Simulation summary

According to r2SCAN+rVV10, Ta3GdO9 (P21/m, no. 11) has a V/N of 12.4 Å³/atom.
At the r2SCAN+rVV10 level, AlGa10ZnZr4 (P4mm, no. 99) shows a V/N of 16.8 Å³/atom.
According to r²SCAN, Os3CoTi8 (P4/mmm, no. 123) has a V/N of 15.1 Å³/atom.
According to rev-vdW-DF2, rhombohedral Al4C3 has a V/N of 11.6 Å³/atom. In experiments on it, the volume is 11.42 Å³/atom (diffraction).
According to PBEsol, VHfGe (I4/mmm, no. 139) has a V/N of 16.1 Å³/atom.
According to r2SCAN+rVV10, YLuO3 (Pnma, no. 62) has a V/N of 13.3 Å³/atom.
According to r2SCAN+D4, PrIrBr (P-3m1) has a V/N of 28.7 Å³/atom.
At the r2SCAN+rVV10 level, Er2MgSe4 (Pnma) shows a V/N of 27.0 Å³/atom.
At the r²SCAN level, Ir4ZnBa5O18 (P1, no. 1) shows a V/N of 15.4 Å³/atom.
At the rev-vdW-DF2 level, As3Se2 (C2/m) shows a V/N of 27.4 Å³/atom.
According to r²SCAN, PdY3Ge3 (Imm2, no. 44) has a V/N of 22.2 Å³/atom.
At the r²SCAN level, Al2Mn (P4/mmm, no. 123) shows a V/N of 16.4 Å³/atom.
According to r2SCAN+rVV10, ZrGe3 (Cmcm) has a V/N of 18.2 Å³/atom.
At the r²SCAN level, GaBe2CuTe4 (I-4, no. 82) shows a V/N of 24.8 Å³/atom.
At the r2SCAN+U+rVV10 level, CrBiO3 (Pnma, no. 62) shows a V/N of 11.6 Å³/atom. In the lab, CrBiO3 (C2/c) shows a volume of 11.78 Å³/atom (7 K, diffraction).
At the r2SCAN+rVV10 level, PbRb2O2 (P-1, no. 2) shows a V/N of 24.4 Å³/atom.
According to r²SCAN, Ba8Zn7Mo(CO3)8F16 (Pm) has a V/N of 12.6 Å³/atom.
At the r²SCAN level, AlFe7 (P4/mmm, no. 123) shows a V/N of 11.9 Å³/atom.
At the r²SCAN level, Bi2CdO4 (P-1) shows a V/N of 17.7 Å³/atom. In the lab, Bi2CdO4 (I41/amd) shows a volume of 17.49 Å³/atom (293 K, diffraction).
According to r2SCAN+rVV10, InKSe2 (I-42d, no. 122) has a V/N of 31.5 Å³/atom. In experiments on InKSe2 (C2/c), the volume is 31.17 Å³/atom (diffraction).
According to r2SCAN+rVV10, ordered In0.875Ga0.125As (F-43m, no. 216) has a V/N of 27.4 Å³/atom.
According to r2SCANh, AlBi6Y17O36 (P1, no. 1) has a V/N of 15.2 Å³/atom.
At the r²SCAN level, CrMo4 (I4/m, no. 87) shows a V/N of 15.0 Å³/atom.
According to r²SCAN, Zn3AsO7B (Pna21, no. 33) has a V/N of 11.0 Å³/atom.
According to r²SCAN, Ta3YN6 (Pnma, no. 62) has a V/N of 12.2 Å³/atom.
At the HSE06 level, W8Cu3Y4NaO32 (C2, no. 5) shows a V/N of 12.5 Å³/atom.
At the r²SCAN level, InCuGd (P-62m, no. 189) shows a V/N of 21.3 Å³/atom.
According to r2SCAN+rVV10, BiBaAs2 (C2/m, no. 12) has a V/N of 30.5 Å³/atom.
According to r²SCAN, η-carbide Ni2W4C has a V/N of 12.7 Å³/atom.
According to r2SCAN+rVV10, SnGaNi (F-43m, no. 216) has a V/N of 17.0 Å³/atom.
At the r²SCAN level, Ga5Ru6W (Cmmm, no. 65) shows a V/N of 13.7 Å³/atom.
According to r²SCAN, InCdCu (Fmmm, no. 69) has a V/N of 18.8 Å³/atom.